{"compound": "Hf2TiTaSi4", "space_group": "Pmmm", "system": "at 12 GPa", "method": "WC", "density of states within about 0.2 eV of the Fermi level [states/eV per atom]": 0.481}
{"compound": "TaTiSi2", "space_group": "R-3m", "method": "GGA-PBEsol", "density of states within about 0.2 eV of the Fermi level [states/eV per atom]": 0.626, "mean Fermi velocity [10⁵ m/s]": 3.938}
{"compound": "Hf3WSi4", "space_group": "Pmm2", "system": "on the lattice of WTi3Si4", "method": "GGA-PBE", "density of states within about 0.2 eV of the Fermi level [states/eV per atom]": 0.423}
{"compound": "MnCoPdNi", "space_group": "Pmm2", "system": "+4.5% biaxial strain in the (001) plane", "method": "r2SCAN meta-GGA", "density of states within about 0.2 eV of the Fermi level [states/eV per atom]": 0.487, "mean Fermi velocity [10⁵ m/s]": 4.859, "spin polarisation near the Fermi level [%]": -40.94, "largest spin moment on one atom [μB]": 3.815}
{"compound": "Ba2SbNbO6", "space_group": "Amm2", "system": "at 7.5 GPa", "method": "GGA-PBEsol", "density of states within about 0.2 eV of the Fermi level [states/eV per atom]": 0.239}
{"compound": "B2 AuLu", "space_group": "Pm-3m", "system": "+2% biaxial strain in the (001) plane", "method": "GGA-PBEsol", "remark": "doubtful: the k-mesh, or the interpolation on it, may be too coarse", "density of states within about 0.2 eV of the Fermi level [states/eV per atom]": 0.494}
{"compound": "RhTe (rhodium monotelluride)", "space_group": "P63mc", "method": "GGA-PBE", "density of states within about 0.2 eV of the Fermi level [states/eV per atom]": 0.692, "energy relative to the P63/mmc structure [meV/atom]": 257.4}
{"compound": "CoI2 (cobalt iodide)", "space_group": "P4/mmm", "method": "PBE+D3(BJ)", "remark": "not the ground state", "density of states within about 0.2 eV of the Fermi level [states/eV per atom]": 1.457, "mean Fermi velocity [10⁵ m/s]": 2.396, "spin polarisation near the Fermi level [%]": -73.68, "largest spin moment on one atom [μB]": 1.879}
{"compound": "AlMoGe", "space_group": "P3212", "method": "DFT-LDA", "density of states within about 0.2 eV of the Fermi level [states/eV per atom]": 0.578}
{"compound": "B1 zirconium nitride", "method": "DFT-LDA", "density of states within about 0.2 eV of the Fermi level [states/eV per atom]": 0.309, "mean Fermi velocity [10⁵ m/s]": 10.77, "shear modulus (Hill average) [GPa]": 178.0, "Young's modulus (Hill average) [GPa]": 442.3, "elastic constant C11 [GPa]": 640.2, "elastic constant C12 [GPa]": 109.3, "observed": "shear modulus = 153 GPa (rock salt, average shear modulus), Young's modulus = 510 GPa (fcc), C11 = 471 GPa (295 K, neutron scattering), C12 = 88 GPa (295 K, neutron scattering)"}
{"compound": "Sn3CdO4", "space_group": "Pmm2", "system": "at 1.5 GPa", "method": "r2SCAN+rVV10", "remark": "doubtful", "density of states within about 0.2 eV of the Fermi level [states/eV per atom]": 0.076}
{"compound": "PtIrW2", "space_group": "Pmm2", "method": "GGA-PBE", "density of states within about 0.2 eV of the Fermi level [states/eV per atom]": 0.497, "mean Fermi velocity [10⁵ m/s]": 5.138, "shear modulus (Hill average) [GPa]": 179.4, "Young's modulus (Hill average) [GPa]": 453.4, "Drude plasma energy (mean over directions) [eV]": 5.240, "resistivity times mean free path, ρλ (mean over directions) [10⁻¹⁶ Ω m²]": 10.63}